Computed values

When CoAl (cobalt monoaluminide) (P213) is calculated with EAM (force field) (remark: without LO-TO splitting), the highest-frequency Γ mode without LO–TO splitting is 332 1/cm. When ordered Mg0.5Zn0.5Ga2N2F2 (F-43m) is calculated with SevenNet-0 (machine-learned potential) (remark: without LO-TO splitting), the highest-frequency Γ mode without LO–TO splitting is 610 1/cm. When Sn2CGe (P-4m2) (under 2 GPa) is calculated with DFT-PBEsol (remark: without LO-TO splitting), the highest-frequency Γ mode without LO–TO splitting is 488 1/cm. We ran DFT-PBE on ordered Mg0.75Zn0.25O (Cmmm) (+1.2% (001) biaxial strain) (remark: without LO-TO splitting) and found that its highest-frequency Γ mode without LO–TO splitting is 529 1/cm. We ran MACE-MPA-0 (machine-learned potential) on ordered Mg0.5Zn0.5SiO3 (Cm) (remark: without LO-TO splitting) and found that its highest-frequency Γ mode without LO–TO splitting is 975 1/cm. We ran PET-OMat-S+D3(BJ) (machine-learned potential) on ordered Mg0.5Zn1.5SnSe3 (P31m) (remark: without LO-TO splitting) and found that its highest-frequency Γ mode without LO–TO splitting is 275 1/cm. When ZrAuPb2 (P4/nmm) is calculated with EAM (force field) (remark: doubtful: it relaxed to a cell whose proportions differ from the given one's by over 8%; without LO-TO splitting), the highest-frequency Γ mode without LO–TO splitting is 130 1/cm. We ran PET-OMat-S (machine-learned potential) on TiVO4 (I-4m2) (remark: without LO-TO splitting) and found that its highest-frequency Γ mode without LO–TO splitting is 595 1/cm. When fluorite calcium difluoride (uniaxial strain ∥ [001]: -1%) is calculated with DFT-PBE (remark: without LO-TO splitting), the highest-frequency Γ mode without LO–TO splitting is 317 1/cm. In the lab, unstrained CaF2 (fluorite, Fm-3m) shows a highest zone-centre phonon of 320 cm⁻¹ (Raman spectroscopy). We ran DFT-PBE on ordered Cd0.25Zn0.75S0.75Se0.25 (Cm) (+0.8% (001) biaxial strain) (remark: without LO-TO splitting) and found that its highest-frequency Γ mode without LO–TO splitting is 302 1/cm. When ordered HgS0.5Te0.5 (P-4m2) is calculated with LAK (remark: without LO-TO splitting), the highest-frequency Γ mode without LO–TO splitting is 191 1/cm. We ran CHGNet 0.3.0 (machine-learned potential) on wurtzite GaP (P63mc) (-1% biaxial strain in the (10-10) plane) (remark: without LO-TO splitting) and found that its highest-frequency Γ mode without LO–TO splitting is 220 1/cm. As measured, unstrained GaP (F-43m) has a highest zone-centre phonon of 364.2 cm⁻¹ (far-infrared ellipsometry). We ran DFT-PBEsol on Cd2YNbO6 (Fm-3m) (remark: without LO-TO splitting) and found that its highest-frequency Γ mode without LO–TO splitting is 886 1/cm. We ran DFT-r2SCAN on cotunnite-type titanium(IV) oxide (remark: without LO-TO splitting) and found that its highest-frequency Γ mode without LO–TO splitting is 709 1/cm. When TiO2 (rutile, P42/mnm) is measured, the highest zone-centre phonon is 826 cm⁻¹ (B2g, highest Raman-active mode). We ran PET-MAD-S 1.6+D3(BJ) (machine-learned potential) on WMoS2Se2 (P-6m2) (remark: without LO-TO splitting) and found that its highest-frequency Γ mode without LO–TO splitting is 426 1/cm. We ran DFT-PBE on Be12Pt (I4/mmm) (uniaxial strain ∥ [001]: +0.75%) (remark: without LO-TO splitting) and found that its highest-frequency Γ mode without LO–TO splitting is 830 1/cm. We ran MACE-MPA-0 (machine-learned potential) on Mn2CuAl (Pmmm) (remark: without LO-TO splitting) and found that its highest-frequency Γ mode without LO–TO splitting is 288 1/cm. We ran DFT-PBE on Cs2RbBr3 (I4/mmm) (remark: without LO-TO splitting) and found that its highest-frequency Γ mode without LO–TO splitting is 81 1/cm. When Re (P63/mmc) (+3% uniaxial strain along [0001]) is calculated with DFT-PBE (remark: without LO-TO splitting), the highest-frequency Γ mode without LO–TO splitting is 153 1/cm. We ran DFT-PBE on a 2D slab of WS2 (tungsten(IV) sulfide) (-0.75% equibiaxial in-plane strain) (remark: without LO-TO splitting) and found that its highest-frequency Γ mode without LO–TO splitting is 431 1/cm. We ran MACE-MPA-0 (machine-learned potential) on ZnSiO3 (zinc metasilicate) (Cm) (remark: without LO-TO splitting) and found that its highest-frequency Γ mode without LO–TO splitting is 990 1/cm. We ran DFT-PBEsol on InP (indium monophosphide) (+1% (001) biaxial strain) (remark: without LO-TO splitting) and found that its highest-frequency Γ mode without LO–TO splitting is 296 1/cm. Experimentally, unstrained InP (zincblende, F-43m) has a highest zone-centre phonon of 308.2 cm⁻¹ (4.2 K, quoted from earlier work). When ordered Ge0.25Si0.75 (R3m) (-2% (0001) biaxial strain) is calculated with DFT-PBE (remark: without LO-TO splitting), the highest-frequency Γ mode without LO–TO splitting is 502 1/cm. When Ge0.25Si0.75 (diamond-type random alloy, Fd-3m) is measured, the highest zone-centre phonon is 502 cm⁻¹ (film, 300 K, Raman scattering). We ran MACE-MPA-0 (machine-learned potential) on InTe (indium(II) telluride) (Pnnm) (remark: doubtful: it relaxed to a cell whose proportions differ from the given one's by over 8%; without LO-TO splitting) and found that its highest-frequency Γ mode without LO–TO splitting is 178 1/cm. When MgF2 (magnesium difluoride) (P3121) is calculated with DFT-PBEsol (remark: without LO-TO splitting), the highest-frequency Γ mode without LO–TO splitting is 620 1/cm. In the lab, MgF2 (P42/mnm) shows a highest zone-centre phonon of 515 cm⁻¹ (polarized Raman scattering at room temperature). We ran DFT (LDA) on RbNaPb2I6 (P4/mmm) (remark: without LO-TO splitting) and found that its highest-frequency Γ mode without LO–TO splitting is 130 1/cm. We ran PET-OMat-S (machine-learned potential) on HfCr4C5 (R-3m) (remark: without LO-TO splitting) and found that its highest-frequency Γ mode without LO–TO splitting is 668 1/cm. When Al2NP (R3m) (-3% biaxial strain in the (0001) plane) is calculated with MACE-MPA-0 (machine-learned potential) (remark: without LO-TO splitting), the highest-frequency Γ mode without LO–TO splitting is 628 1/cm. When AuGaTe2 (R-3m) is calculated with PET-OMAD-S (machine-learned potential) (remark: without LO-TO splitting), the highest-frequency Γ mode without LO–TO splitting is 136 1/cm. When TaP (P-6m2) is calculated with PET-MAD-S 1.6 (machine-learned potential) (remark: without LO-TO splitting), the highest-frequency Γ mode without LO–TO splitting is 357 1/cm. Measurements on TaP (non-centrosymmetric body-centred tetragonal (NbAs type), I41md) find a highest zone-centre phonon of 410.9 cm⁻¹ (single crystal, 300 K, polarized micro-Raman). We ran PET-MAD-S 1.6+D3(BJ) (machine-learned potential) on Rb5PF2 (P4/mmm) (remark: without LO-TO splitting) and found that its highest-frequency Γ mode without LO–TO splitting is 219 1/cm. We ran PBE+D3(BJ) on Sn2GeSe6 (P-31m) (remark: without LO-TO splitting) and found that its highest-frequency Γ mode without LO–TO splitting is 256 1/cm.